Computed values

[DFT-r2SCAN] GaAlP2 (space group P-4m2), +0.5% (001) biaxial strain: lowest optical phonon at the zone centre (negative if imaginary) = 137.3 cm⁻¹, mean lattice thermal conductivity at 300 K = 51.87 W/(m K), lattice thermal conductivity across the c axis at 300 K = 56.05 W/(m K), lattice thermal conductivity along the c axis at 300 K = 43.51 W/(m K), mean lattice thermal conductivity at 300 K with a single isotope of each element = 53.45 W/(m K)
[DFT-r2SCAN] Hf2CSb (space group P63/mmc): volume = 17 Å³ per atom
[PET-OMat-S+D3(BJ) (machine-learned potential)] 3R-tungsten disulfide, at 2 gigapascals: mean lattice thermal conductivity at 300 K = 126.7 W/(m K), lattice thermal conductivity across the c axis at 300 K = 187.6 W/(m K), lattice thermal conductivity along the c axis at 300 K = 5.058 W/(m K), mean lattice thermal conductivity at 300 K with a single isotope of each element = 177.2 W/(m K) [expt.: WS2 (P63/mmc) at ambient pressure: thermal conductivity 53 W/(m K) (bilayer), thermal conductivity 124 W/(m K) (in the basal plane, 295 K), thermal conductivity 2.9 W/(m K) (along c, 295 K, frequency-domain thermoreflectance)]
[DFT-r2SCAN] Zn2SiGePAs3 (space group P1) (remark: without LO-TO splitting): highest zone-center phonon frequency = 444 cm⁻¹
[HISS] NaAlSnS4 (space group I-4): mean electron effective mass = 0.43 electron masses
[DFT-r2SCAN] 2H-ScCuO2 (space group P6_3/mmc), uniaxial strain ε = -1% along [0001]: lattice constant a = 3.228 Å, lattice constant c = 11.24 Å, density = 4.601 g/cm³, mean distance to the nearest neighbour = 1.886 Å, shortest distance from O to its first shell of neighbours = 1.810 Å, longest distance from O to its first shell of neighbours = 1.810 Å [expt.: unstrained ScCuO2 (P63/mmc): a = 3.217, c = 11.405 Å (200 K, diffraction)]
[DFT-PBEsol] Li2MgBrCl3 (space group Amm2): formation energy = -1.8 eV per atom
[DFT (LDA)] cobalt disilicide (space group I4/mcm): volume = 12 Å³ per atom [expt.: CoSi2 (Fm-3m): volume 12.87 Å³/atom (diffraction)]